{"compound": "AgCuIn2Se4", "space_group": "I-4, #82", "system": "neutral copper antisite on the silver site (Cu_Ag), 32-atom supercell, elemental reference states", "method": "PW91", "remark": "doubtful: it includes the strain energy of another functional's geometry", "E_f [eV]": 0.0}
{"compound": "2H-AlP", "system": "(10-10) slab, 6.7-Å-thick slab", "method": "r²SCAN", "conduction band minimum below the vacuum level [eV]": 3.9}
{"compound": "GaSe", "system": "neutral Ga vacancy in a sheet, under -0.8% of biaxial strain in its plane, 36-atom cell", "method": "PBEsol", "net spin magnetic moment per cell [μB]": 0.999, "max. atomic spin moment ms [μB]": 0.022}
{"compound": "Pd", "system": "(111) film, about 11 Å thick, with Ni for the outermost Pd", "method": "PBEsol", "electronic DOS in a window of about ±0.2 eV centered on the Fermi energy [states/eV per atom]": 1.892, "spin polarization near EF [%]": -71.32, "max. atomic spin moment ms [μB]": 0.894}
{"compound": "CdPbSSe", "space_group": "R3m, #160", "system": "(11-20) slab, 4.1-Å-thick slab", "method": "vdW-DF-C09", "conduction band minimum below the vacuum level [eV]": 3.3}
{"compound": "GaAlO3", "space_group": "R3c", "method": "PBEsol", "total (electronic + ionic) dielectric constant": 13}
{"compound": "rutile (TiO2)", "system": "(100) slab, 7.0-Å-thick slab", "experimental value": "TiO2 (rutile, P42/mnm): electron affinity = 4 eV", "method": "WC", "conduction band minimum below the vacuum level [eV]": 5.9}
{"compound": "In2Si2O7", "space_group": "C2/m", "experimental value": "volume = 11.89 Å³/atom (300 K, diffraction)", "method": "PBE+D3(BJ)", "atomic volume [Å³ per atom]": 12}
{"compound": "VPt3", "space_group": "Pm-3m", "system": "(111) surface, 6.8 Å film", "method": "LDA", "work function φ [eV]": 5.6}
{"compound": "InGa2As2Sb", "space_group": "P3m1", "system": "(11-20) surface, 8.5 Å film", "method": "PET-MAD-S 1.6+D3(BJ) (machine-learned potential)", "surface energy γ [J/m2]": 0.6}
{"compound": "Cs2PtBr6", "system": "slab cut parallel to the (110) plane, thickness ≈ 8 Å", "method": "HSE06", "conduction band minimum below the vacuum level [eV]": 4.5}
{"compound": "ZrMo2O8", "space_group": "P-3m1, #164", "system": "atomically thin sheet, 1-layer slab", "method": "PBE+D3(BJ)", "average nearest-neighbor distance [Å]": 1.791, "thickness between the outermost atoms [Å]": 6.978, "a-axis length [Å]": 5.912}
{"compound": "chalcopyrite CuInSe2", "space_group": "I-42d, #122", "system": "(110) slab, 4.1-Å-thick slab", "experimental value": "CuInSe2 (I-42d): electron affinity = 4.58 eV", "method": "PBEsol", "conduction band minimum below the vacuum level [eV]": 4.0}
{"compound": "Hf4TiS2Se8", "space_group": "P3m1, #156", "system": "neutral sulfur antisite on the hafnium site (S_Hf) (site 1 of 4), calculated in a cell of 45 atoms", "method": "PBE", "remark": "doubtful", "electronic DOS in a window of about ±0.4 eV centered on the Fermi energy [states/eV per atom]": 0.109}
{"compound": "Ga5P4As", "space_group": "Imm2, #44", "system": "(100) slab, 3.9-Å-thick slab", "method": "LDA", "VBM depth below vacuum [eV]": 5.7}
{"compound": "In2CS", "space_group": "R3m, #160", "system": "(11-20) slab, 7.7-Å-thick slab", "method": "HSE06", "conduction band minimum below the vacuum level [eV]": 4.1}
{"compound": "CoAgAs4", "space_group": "P21/c", "system": "neutral Co vacancy, 24-atom cell, from the pure elements", "method": "PBE", "E_f [eV]": 1.7}
{"compound": "SiSn", "space_group": "F-43m, #216", "system": "(110) slab, H-terminated 8.6 Å slab", "method": "HSE06@PBE", "computed VBM–CBM gap [eV]": 1.8}
{"compound": "RuIrPtNiAl4", "space_group": "Pmmm, #47", "system": "silver dopant on a platinum site (Ag_Pt), 1/4 substitution", "method": "PBEsol", "electronic DOS in a window of about ±0.4 eV centered on the Fermi energy [states/eV per atom]": 0.354}
{"compound": "TiW2ReS8", "space_group": "Pmm2, #25", "method": "PBE+D3(BJ)", "mass per unit volume [g/cc]": 6.895, "average nearest-neighbor distance [Å]": 2.394, "a-axis length [Å]": 3.191, "cell parameter along the b axis [Å]": 11.73, "unit-cell edge length c [Å]": 5.523, "average distance between W and its 6 nearest neighbours [Å]": 2.407}
{"compound": "LaC2", "system": "slab cut parallel to the (001) plane, ca. 13 Å thick, outermost carbon exchanged for boron", "method": "PBEsol", "work function φ [eV]": 5.8}
{"compound": "Mg2Cd2HgTe5", "space_group": "C2, #5", "method": "r²SCAN", "electron band mass [mₑ]": 0.14}
{"compound": "Cs3Rb3Au2Ge8", "space_group": "Pmm2, #25", "method": "LDA", "excess enthalpy over a mechanical mixture of Pmmn Rb3AuGe4 and Pmmn Cs3AuGe4 [meV/atom]": 5.608}
{"compound": "TiGeSi", "system": "slab cut parallel to the (010) plane, ≈8-Å-thick layer with the outermost Ge substituted by Ta, indices in the ordered crystal's lattice basis", "method": "LDA", "work function φ [eV]": 4.1}